Computed values

[LDA] thallium monoiodide in Fm-3m, cubic: atomic volume = 38.2 Å³/atom [experiment: TlI (Pm-3m): volume = 36.99 Å³/atom (diffraction)]
[PBE] ordered Hf0.5Ti0.5O2 in C2/m, monoclinic, C2/m atomic arrangement with 25% mixed pairs: unit-cell parameter a = 10.96 Å, lattice constant b = 3.966 Å, lattice constant c = 7.751 Å, mass per unit volume = 6.110 g cm⁻³, average nearest-neighbor distance = 1.960 Å, β (conventional cell) = 110.5 degrees [experiment: Hf0.5Ti0.5O2 (Pbcn): density = 7.21 g/cm³]
[PET-MAD-S 1.6 (machine-learned potential)] Ti2TaCu3 in P3m1, at 10 GPa: atomic volume = 13.7 Å³/atom
[LDA] CaHfNP in R3m: density of electronic states g(E) within roughly 0.2 eV on either side of the Fermi level = 0.165 states/eV per atom, mean carrier speed at the Fermi energy = 5.669 10⁵ m/s
[PBE] Sr2RuNbO6 in C2/m, monoclinic, +2% axial strain along [010] at fixed cross-section: magnetic moment = 0.10 μ_B/atom
[PBE] Pd2GeSi2 in I4/mmm, tetragonal, in the Ni2GeSi2 lattice: density of electronic states g(E) within roughly 0.2 eV on either side of the Fermi level = 0.238 states/eV per atom
[PBE] ditantalum pentoxide in Pbam, orthorhombic: atomic volume = 17.8 Å³/atom [experiment: Ta2O5 (Pmmm): volume = 12.73 Å³/atom (diffraction)]
[PET-OMAD-S (machine-learned potential)] ordered In0.75Ga0.25Sb0.75As0.25 in Amm2, orthorhombic: Debye temperature (elastic) = 203.5 K
[PBEsol] ordered Mg0.5Cd0.5WO3 in Pmn21, orthorhombic, ε_biax = -3.6% in the (010) plane, all other strains zero: calculated energy gap = 0.00 eV
[PBE] ordered Sn0.25Ge0.5Si0.25O2 in P3, trigonal: atomic volume = 18.9 Å³/atom
[PBE] WMo in P21/m: density of electronic states g(E) within roughly 0.2 eV on either side of the Fermi level = 0.540 states/eV per atom, mean carrier speed at the Fermi energy = 7.110 10⁵ m/s
[GW (G0W0 from PBE)] cubic SbNa3: calculated energy gap = 1.12 eV [experiment: SbNa3 (α, P63/mmc): band gap = 1.1 eV]
[PET-MAD-S 1.6+D3(BJ) (machine-learned potential)] PbCdSe2 in P3m1, trigonal: min. optical phonon freq. at Γ (imag. as negative) = -27.37 cm⁻¹
[PBE] Pt3NiSi8 in Cmmm, at 5 GPa: density of electronic states g(E) within roughly 0.4 eV on either side of the Fermi level = 0.292 states/eV per atom
[LDA] hafnium(IV) telluride in P-3m1, trigonal, ε_biax = +3.6% in the (0001) plane, all other strains zero: calculated energy gap = 0.00 eV
[PBE] HfMn2Pd9 in R-3m: unit-cell parameter a = 5.636 Å, lattice constant c = 20.33 Å
[PBEsol] chromium diantimonide in Pnnm, orthorhombic (remark: not the ground state): atomic volume = 21.3 Å³/atom [experiment: volume = 22.59 Å³/atom (diffraction)]
[r2SCAN] RuCoAl2 in P4/mmm, tetragonal, applied [110]–[001] shear of +6.75%: average nearest-neighbor distance = 2.424 Å, shortest Co nearest-neighbour distance = 2.406 Å, longest Co–X distance (X = first-shell neighbor) = 2.589 Å
[LDA] TiSeTe in P-3m1, -2% biaxial strain in the (0001) plane: atomic volume = 23.1 Å³/atom
[vdW-DF2] SnHf3Se2Te6 in P3m1, trigonal (remark: doubtful: it includes the strain energy of another functional's geometry): formation energy = -0.45 eV atom⁻¹
[PBE] Ge3As4 in P-43m, cubic: bulk modulus = 48 GPa
[PBE] CoAu3AgCd3 in P4mm, tetragonal, ε_[001] = -2.4%, uniaxial: density of electronic states g(E) within roughly 0.2 eV on either side of the Fermi level = 0.554 states/eV per atom, spin polarization around the Fermi energy = -47.86 %, maximum local spin moment = 1.552 μ_B, E_strain = 1.025 meV per atom, uniaxial stress σ (positive in tension) = -0.692 GPa
[LDA] NaBiO2 in C2/m, monoclinic: atomic volume = 16.3 Å³/atom [experiment: NaBiO2 (C2/c): volume = 15.60 Å³/atom (diffraction)]
[r2SCAN+D3(BJ)] ordered In0.875Ga0.125Te0.5Se0.5 in Pm, monoclinic, ε_[100] = -2%, uniaxial: unit-cell parameter a = 7.023 Å, lattice constant b = 4.167 Å, lattice constant c = 17.43 Å, mass per unit volume = 5.534 g cm⁻³, average nearest-neighbor distance = 2.675 Å, shortest Ga nearest-neighbour distance = 2.489 Å